Simulation summary

At the r2SCAN level, WMoN₂ (#25) (uniaxial strain ε = +1% along [100]) shows an average electron speed at the Fermi level of 5.368 10⁵ m/s, an E(ε) − E(0) of 1.639 meV per atom and a uniaxial tensile stress (negative in compression) of 5.352 GPa.

According to PBE+D3(BJ), Ba3Sn2 (P43212) (-0.5% uniaxial strain along [001]) has a hole eff. mass (directional harmonic avg.) of 0.779 m₀.

According to PET-OMat-S (machine-learned potential), AgAuCu₂In₈ (#89) has an enthalpy of formation of -0.04 eV per atom.

According to PBE0, SnSO₅ (#62) has a computed min. direct gap of 2.555 eV.

According to PBE, ScGa₂AlN₄ (#156) has an atomic volume of 12.2 Å^3/atom.

According to r2SCAN, nickel monoaluminide (NiAl) (#38) (starting from the Pm structure) (remark: doubtful: it includes the strain energy of another functional's geometry) has an enthalpy of formation of -0.46 eV per atom. Experimentally, NiAl (cubic, Pm-3m) has a formation enthalpy of -118.4 kJ/mol (298 K).

At the PW91 level, aluminum oxide (Al₂O₃) (#152) shows a conduction-band effective mass of 0.41 m₀.

According to MACE-MPA-0 (machine-learned potential), CdHgSSe (#156) (remark: without LO-TO splitting) has a top zone-centre optical mode of 223 cm-1.

At the PBEsol level, Y₂InGaN₄ (#160) shows a lowest optical-branch frequency at the BZ center (negative for an imaginary mode) of 21.24 cm-1.

At the PBEsol level, HfZrTiSiO₈ (#3) ((100)-plane biaxial strain: +2%) shows an atomic volume of 12.1 Å^3/atom.

According to GFN1-xTB (tight binding), molybdenum sulfide selenide (MoSeS) (#164) ((0001)-plane biaxial strain: +1.2%) (remark: doubtful: it relaxed to a cell whose proportions differ from the given one's by over 8%) has a computed band gap of 0.83 eV. Measurements on MoSeS (P3m1) find an optical gap of 1.68 eV (film, 1 layer, photoluminescence).

According to optB88-vdW, InGaSe2 (P3m1) (+1.5% biaxial strain in the (0001) plane, other dimensions held) has a conduction-band effective mass of 0.08 m₀.